Calculated properties

Within GGA-PBEsol, Pd₂PtNiSi₄ (Amm2) is found to have a formation energy per atom of -0.6 eV/atom.

Cr7Te8 (C2/m) was studied in HSE06, where its calculated Eg equals 0.0 eV.

Within r²SCAN, Cu₄CoAl₅ (P4/mmm) (on the lattice of Ir4CoAl5) is found to have a magnetic moment per atom of 0.1 μB/atom.

NbPt₃S₈ (P-3m1) was studied in GGA-PBEsol, where its calculated Eg equals 0.0 eV.

Within PET-OMat-S+D3(BJ) (machine-learned potential), Ag₃PSe₄ (Pmn2₁) is found to have an average volume per atom of 24 A^3/atom.

Within LDA (VWN), ZrTiAs₂Se₂ (C2/m) (remark: doubtful: it includes the strain energy of another functional's geometry) is found to have a total-energy difference E − E(ordered Imm2) of 0.842 meV per atom.

NaCaSb (F-43m) was studied in GGA-PBEsol, where its directionally averaged hole effective mass (harmonic mean) equals 1.849 m0 and its median optical transition energy equals 3.494 eV.

Pb₅S₂SeTe₂ (I4mm) (+2.4% biaxial strain in the (110) plane) was studied in BLYP, where its calculated Eg equals 0.8 eV.

Co₃PtCu₃ (R3m) was studied in SevenNet-l3i5 (machine-learned potential), where its formation energy per atom equals 0.1 eV/atom.

Within HSE06+D3(BJ), SnSeTe (P1) is found to have a calculated Eg of 0.0 eV.

Within SevenNet-l3i5 (machine-learned potential), perovskite-type SmRh₃B is found to have an average volume per atom of 15 A^3/atom. Experiment gives it a volume of 14.76 Å³/atom (diffraction).

Within r²SCAN, Ga₄B₃As₇ (R3m) is found to have a lattice parameter a of 3.746 angstrom, a c lattice constant of 65.08 angstrom, a mass density of 5.266 g/cm³ and a mean NN distance of 2.214 angstrom.

HfZrNi8As4 (Cmmm) (+1% biaxial strain in the (100) plane) was studied in MACE-MPA-0 (machine-learned potential), where its E(ε) − E(0) equals 2.134 meV per atom and its average of the two in-plane principal stresses (tension taken as positive) equals 2.490 GPa.

CoTiCl₆ (R-3) (on the lattice of MnTiCl6) was studied in r²SCAN, where its magnetic moment per atom equals 0.4 μB/atom.

Within r²SCAN, FeNiTi₂O₆ (R3) is found to have a formation energy per atom of -2.5 eV/atom.

TaNbMo₈ (P4/m) (+1% biaxial strain in the (100) plane) was studied in CHGNet 0.3.0 (machine-learned potential), where its average volume per atom equals 16 A^3/atom.

Within HISS, TaRu4Al3 (P4/mmm) is found to have a bulk modulus of 256 GPa.

LaCoAs (I4₁md) (on the lattice of LaPtAs) was studied in MACE-MPA-0 (machine-learned potential), where its bulk modulus equals 49 GPa.

Ga₂B₃NSb₄ (R3m) was studied in HSE06 (remark: doubtful: it includes the strain energy of another functional's geometry), where its formation energy per atom equals 0.6 eV/atom.

Within GGA-PBEsol, Ni3AgCu2 (P3m1) is found to have a density of states within about 0.2 eV of the Fermi energy of 1.041 states/eV per atom, a near-EF spin polarization of -55.71 % and a maximum site-projected spin moment of 0.515 Bohr magnetons.

InSnAs (I4mm) was studied in SCAN+rVV10, where its average volume per atom equals 24 A^3/atom.

CaLaNi2Si4 (Amm2) was studied in GGA-PBEsol, where its Debye temperature from elastic constants equals 460.4 K.

Within PBEsol+DMFT, TaNbW4 (C2/m) is found to have a maximum long-time d-shell magnetic moment in the paramagnetic phase of 0.068 Bohr magnetons, a largest unscreened (instantaneous) d-shell local moment of 1.705 Bohr magnetons and a quasiparticle mass enhancement 1/Z of 1.014.

Fe₇Co (I4/mmm) was studied in PBEsol+DMFT, where its calculated Eg equals 0.0 eV.